Computed values

formula; space group; case; method; remark; result; observed
YCoF5; C2/c; -; HSE06; -; formation enthalpy -3.58 eV atom⁻¹; -
Li2HgSnS2Te2; Ama2; -; r²SCAN; -; calculated band gap 0.00 eV; -
MgSn2Se3; Immm; -; HSE06; doubtful: it includes the strain energy of another functional's geometry; formation enthalpy -0.69 eV atom⁻¹; -
Ta4SnC2Se; P-6m2; -; LDA; doubtful: it includes the strain energy of another functional's geometry; formation enthalpy -0.54 eV atom⁻¹; -
CsCaBi; P4/nmm; at 3 GPa; SevenNet-l3i5 (machine-learned potential); -; "stiffness matrix element C44 3.84 GPa; Poisson's ratio (Voigt–Reuss–Hill average) 0.407; polycrystalline longitudinal sound velocity 2.519 km s⁻¹; polycrystalline transverse sound velocity 0.996 km s⁻¹; θ_D^el 98.55 K"; -
K2GeBr4; I4/mmm; -; r²SCAN; -; effective mass of electrons 0.19 m_e; -
ThCu2Sb2; P-3m1; -; r²SCAN; -; formation enthalpy -0.47 eV atom⁻¹; -
Ca3In2O6; I4/mmm; -; LAK; -; harmonic mean of the directional hole effective masses 0.950 m_e; -
Ca2TiSnPN3; Pm; -1.2% biaxial strain in the (001) plane; PET-OMAD-S (machine-learned potential); -; mean atomic volume 14.4 Å³ per atom; -
HgZn4S2Te3; Cm; -0.75% biaxial strain in the (001) plane; HSE06; -; mean atomic volume 26.0 Å³ per atom; -
Pd6HfGe4; P-6m2; on the lattice of Ni6HfGe4; PBEsol; -; B_0 418 GPa; -
AgAlTiSe4; I-4; on the lattice of AgAlSnSe4; PBEsol; -; effective mass of electrons 0.96 m_e; -
MnCo7; Fm-3m; -; MEAM (force field); -; B_0 193 GPa; -
C4Cl3CoO4Si; R3; -1.5% uniaxial strain along [11-20]; r²SCAN+D3(BJ); -; "strain-induced change in total energy 0.070 meV/atom; uniaxial stress σ (positive in tension) -0.070 GPa"; -
germanium(IV) selenide; P3_121; -; r²SCAN; -; mean atomic volume 27.4 Å³ per atom; -
Hf2TiW3C2; P3m1; -; vdW-DF-cx; -; calculated band gap 0.00 eV; -
S2As2O9; P2_1/c; at 0.5 GPa; r²SCAN+D3(BJ)+SOC; -; mean atomic volume 13.4 Å³ per atom; S2As2O9 (P21/c) at ambient pressure: volume 14.13 Å³/atom (diffraction)
Sc2LiAgTe4; Ima2; -; PBEsol; -; effective mass of electrons 0.61 m_e; -
NbCu; P4/nmm; -; PBEsol+DMFT; -; "maximum dynamically screened moment of a d shell in the paramagnetic state 0.192 Bohr magnetons; largest instantaneous d-shell magnetic moment 1.766 Bohr magnetons; quasiparticle mass renormalisation 1.149"; -
L12 FePt3; Pm-3m; at 7.5 GPa; MVS; not the ground state; magnetization M 1.26 μ_B/atom; FePt3 (disordered fcc, Fm-3m) at ambient pressure: saturation moment per atom 1 μB (disordered by cold working, low temperature)
TiSn3Se8; -; 2D sheet, +1.5% uniaxial strain in its plane, at right angles to a shortest lattice vector, other dimensions held; r²SCAN+D3(BJ); -; E_vac − E_VBM 6.07 eV; -
CH6N3O4Re; P-1; at 2 GPa; r²SCAN+D3(BJ); -; median optical transition energy E_med 8.224 eV; -
BiPTe2S4; P1; -; PBEsol; doubtful; harmonic mean of the directional hole effective masses 0.886 m_e; -
Ca4Mg4Si3Ge; I4mm; -; HSE06; -; calculated lowest direct band-gap energy E_dir 0.504 eV; -